First-principles data

Compound & Symmetry & Case & Method & Remark & Result & expt. \\
\hline
LaNiO6At & P312, #149 & zirconium substituting for lanthanum, substitution level 1/6 & DFT-PBEsol & - & total magnetic moment per cell 0.933 μB; largest atomic spin magnetic moment 0.110 μB & - \\
ferrous pyrophosphate & P21/c, #14 & neutral oxygen-site vacancy (site 1 of 4), 44-atom cell, μi = μi(pure element) & DFT-r2SCAN & - & formation energy E_f 4.0 eV & - \\
Ru3FeGa2 intermetallic & P4/mmm, #123 & cadmium substituting for gallium, substitution level 1/8 & DFT-PBEsol & - & ΔE_sub 1.9 eV & - \\
chalcopyrite copper gallium telluride & - & chromium substituting for gallium, substitution level 1/10 & HSEsol & - & total magnetic moment per cell 3 μB; largest atomic spin magnetic moment 3.714 μB & - \\
SrCa4S5 (strontium calcium sulfide) & C2/m, #12 & (100) slab, slab thickness = 17.5 Å & DFT-HSE06 & - & ⟨dNN⟩ 2.761 angstrom; extent of the slab's atomic coordinates along the surface normal 16.36 angstrom; shortest interatomic contact 2.609 angstrom & - \\
TiCr2 & Fd-3m & Na substituting for Ti, 1 in 8 & r2SCAN+SOC & - & ΔE_sub 5.1 eV & - \\
MnCo3Al2 & P4/mmm & - & DFT-r2SCAN & - & lattice parameter a 2.852 angstrom; unit-cell parameter c 8.484 angstrom & - \\
Cd3SSe2 & P63mc, #186 & (10-10) slab, slab thickness = 11.0 Å & DFT-PBEsol & - & conduction band minimum below the vacuum level 4.5 eV & - \\
Cd5HgSe3Te3 & P3m1, #156 & neutral tellurium-site vacancy (site 3 of 3), 36-atom cell, μi = μi(pure element) & DFT-HSE06 & doubtful: two programs disagree under PBEsol & formation energy E_f 2.9 eV & - \\
SnCl2 & C2/m & sheet, 1 layer & r2SCAN+rVV10 & doubtful: the cells may differ in a second way, such as a distortion that only some of them made, so their differences needn't come from the stated change & ionisation energy 6.5 eV & SnCl2 (Pnma): ionisation energy 6.6 eV (film, UPS) \\
In4GaPSb4 & Cm, #8 & (010) slab, slab thickness = 4.5 Å & HISS & doubtful: it includes the strain energy of another functional's geometry & surface energy σ 0.4 J m⁻² & - \\
cobalt distannide & I4/mcm, #140 & nickel substituting for tin, Ni doping level: 6.25% & DFT-HSE06 & - & DOS within ~0.4 eV of EF 0.390 states/eV per atom & - \\